DFT results

According to LDA, Zn2TeS in Pmc21 has a volume per atom of 22.5 A^3/atom.
According to HSE06, Ag5Al in P4/mmm (at 3 GPa) has a volume per atom of 16.8 A^3/atom.
At the revPBE0 level, potassium cyanide in Pmmn shows a volume per atom of 24.5 A^3/atom.
According to PET-OMat-S+D3(BJ) (machine-learned potential), AgHg2InSe3S in Cm has a volume per atom of 27.7 A^3/atom.
At the PBEsol level, Sb4SSe5 in C2/m shows a volume per atom of 27.4 A^3/atom.
According to PET-MAD-S 1.6 (machine-learned potential), Sc2InAlN4 in R-3m (+1% uniaxial strain along [0001]) has a volume per atom of 10.9 A^3/atom.
According to rVV10, Ga3Al3TeSe2S3 in P31m has a volume per atom of 25.0 A^3/atom.
According to r2SCAN+rVV10, HfFe5 in F-43m (at 7.5 GPa) has a volume per atom of 12.7 A^3/atom.
According to PBEsol, HgO in Pmmn has a volume per atom of 17.6 A^3/atom. Experiment gives HgO (Imm2) a volume of 16.13 Å³/atom (diffraction).
According to PBEsol, SnSi2O6 in Ima2 has a volume per atom of 15.1 A^3/atom.
According to MACE-MPA-0 (machine-learned potential), Ga2AlBSb4 in P3m1 (+1% biaxial strain in the (0001) plane) has a volume per atom of 27.2 A^3/atom.
According to r2SCAN-L, Y2SiMoO8 in I-4 has a volume per atom of 11.6 A^3/atom.